Crystal & Symmetry & System & experiment & Method & Remark & Result \\
\hline
MnP-type PdGe & - & - & - & HISS & - & calculated band gap 0.00 eV \\
V₃Hf & P4/nmm & - & - & r2SCAN meta-GGA & - & volume 15.5 Å³/atom \\
TiSeS & Imma & 1 + 1 superlattice & - & DFT-LDA & - & density of states within about 0.4 eV of the Fermi level 0.305 states/eV per atom \\
SiTe₂ & Pa-3 & - & - & BEEF-vdW & - & density of states within about 0.4 eV of the Fermi level 0.644 states/eV per atom \\
Ga₂CuNi₃Ti₂ & P3m1 & - & - & DFT-LDA & - & density of states within about 0.4 eV of the Fermi level 0.600 states/eV per atom \\
LiYbAg2SbP & P-3m1 & 2 + 2 superlattice & - & DFT (PBEsol) & doubtful: the average over energy may be far from the value at the Fermi level itself, and can even change the other way & density of states within about 0.4 eV of the Fermi level 1.969 states/eV per atom \\
SnCu₅ & R32 & - & SnCu5 (phase not stated): band gap = 0 eV (metallic, no gap) & r2SCAN meta-GGA & - & calculated band gap 0.00 eV \\
Mg₂BeSSe₂ & Imm2 & - & - & PET-OMat-S (machine-learned potential) & - & energy of formation -1.09 eV/atom \\
SmCoSi & P4/nmm & - & a = 4.01, c = 6.776 Å & DFT (PBEsol) & - & lattice constant a 3.875 Å; lattice constant c 7.068 Å; density 7.428 g/cm³; mean distance to the nearest neighbour 2.510 Å; mean distance from Si to its 4 nearest neighbours 2.273 Å \\
CdAgScP₂ & P3m1 & - & - & HSE06 hybrid DFT & - & calculated band gap 1.06 eV \\
Ni₂Nb & Immm & - & - & RPA@r2SCAN & - & energy of formation -0.21 eV/atom \\
AlNiCoTa & P3m1 & SL with (m, n) = (3, 3) & - & DFT (PBEsol) & - & volume 12.9 Å³/atom \\